Cs₂NH₂F [Cm, No. 8] | r2SCAN+rVV10 | density: 4.04 g/cm³ | energy above competing phases: 22 meV/atom | cohesive energy: 3.23 eV/atom
CsCl-type LaIn [Pm-3m] | r2SCAN | net magnetic moment: 0.0 μB per atom
BaB₂C₆ [Fmm2, No. 42] | r2SCAN, Reuss's bound at 300 K | Reuss bulk modulus at 300 K by r2SCAN: 92.4 GPa
γ-AlTi [P4/mmm, No. 123] | r2SCAN | share of sunlight that a flat surface absorbs: 43 % | plasmonic quality −ε1/ε2 at 633 nm: 0.00 | reflectance at 633 nm: 51 % | transmittance of daylight through a film 10 nm thick: 26 % | contrast of the reflectance between polarisations at 633 nm: 1 points | ratio of the second-greatest to the greatest of the three principal plasma energies: 1
KCs₂SbBr₆ [Fm-3m, No. 225] | r2SCAN+rVV10 | formation energy: -1.5 eV per atom
Tl2Sb2TeSe3 [R3m] | r2SCAN | formation energy: -0.3 eV per atom
HCl [R3, No. 146] | r2SCAN+rVV10 | volume: 20 Å³ per atom [expt.: HCl (Cmc21): volume = 19.77 Å³/atom (diffraction)]
RuOsBeO [P3m1] | r2SCAN | net magnetic moment: 0.0 μB per atom
Pd₂MgLu [Fm-3m, No. 225] | r2SCAN | width of the hyperbolic range of photon energy: 0.00 eV | chroma C*: 15 | lightness L*: 80 | redness a*: -3 | yellowness b*: 14 | least plasma energy over polarisations: 6.92 eV
Ti₂HoKO₆ [Cmmm, No. 65] | r2SCAN, of the electrons alone, at long wavelengths | refractive index: 2.380 | birefringence: 0.042
Pt2Ga3Al [Pn-3m] | r2SCAN+rVV10 | net magnetic moment: 0.0 μB per atom
WTa₆Ti [R3m, No. 160] | PBE | volume: 18 Å³ per atom